r2SCAN+D4 run on rhombohedral BrSe [R-3, no. 148] finished: V/N = 37.9 Å^3/atom; vs lab value: BrSe (Aea2): volume = 31.48 Å³/atom (diffraction)